Computed values

formula	space group	case	functional	remark	highest-frequency Γ mode without LO–TO splitting [1/cm]	experiment
Ag3TiF7	Cm	-	PET-OMat-S (machine-learned potential)	without LO-TO splitting	574	-
Mn2Rh3Ge	P63/mmc	-	PET-OMat-S (machine-learned potential)	not the ground state; without LO-TO splitting	342	-
USeAs	P4/nmm	-	DFT-PBEsol	without LO-TO splitting	199	-
SrRu2O6	P63/mcm	-	MACE-MPA-0 (machine-learned potential)	without LO-TO splitting	534	SrRu2O6 (layered hexagonal, Ru honeycomb, P-31m): highest zone-centre phonon 632.5 cm⁻¹ (powder, 300 K, polarized Raman)
TaPd12	Im-3	-	PET-OMat-S (machine-learned potential)	without LO-TO splitting	210	-
Al3N2As	I-4m2	under biaxial strain of +1.5% in the (001) plane	DFT (LDA)	without LO-TO splitting	636	-
Nb4V4Ru4Al3Ga	P-43m	-	PET-OMat-S (machine-learned potential)	without LO-TO splitting	324	-
Y3PBi2	P-3m1	-	SevenNet-0 (machine-learned potential)	without LO-TO splitting	263	-
AgSi2AsP2	Cc	-	PET-OMat-S (machine-learned potential)	without LO-TO splitting	487	-
LiCaH3	Pm-3m	-	PET-OMat-S+D3(BJ) (machine-learned potential)	without LO-TO splitting	1315	-
C18H4F4N4O4	P-1	-	rVV10	without LO-TO splitting	3135	-
CdGeBr4	C2/m	-	rev-vdW-DF2	without LO-TO splitting	181	-
Ba4SbTe2Cl	I4/mmm	-	SG4	without LO-TO splitting	112	-
ZrTiNi2Si2	R3m	-	DFT-PBEsol	without LO-TO splitting	359	-
Nb2Mn4GeSi	P4/mmm	-	PET-OMat-S (machine-learned potential)	without LO-TO splitting	352	-
Pd5Pt	P-62m	-	DFT-HSE06	without LO-TO splitting	205	-
Ag3NbSeTe3	R3m	-	MACE-MPA-0+D3(BJ) (machine-learned potential)	without LO-TO splitting	256	-
NpAl3	Pm-3m	-	DFT-r2SCAN	not the ground state; without LO-TO splitting	278	-
RbPbBi	P63mc	-	PET-MAD-S 1.6+D3(BJ) (machine-learned potential)	without LO-TO splitting	116	-
CoNi2Ga	P4/mmm	-2% biaxial strain in the (001) plane	DFT-PBEsol	without LO-TO splitting	300	-
Sr2MoO5	C2	-	CHGNet 0.3.0 (machine-learned potential)	without LO-TO splitting	729	-
SrLiTeF	P4/nmm	-	DFT-PBEsol	without LO-TO splitting	389	-
MnFe3Pt12	Im-3m	-	DFT-PBEsol	not the ground state; without LO-TO splitting	209	-
Cr13CoIr2	P4/mmm	-	DFT-r2SCAN	doubtful; without LO-TO splitting	314	-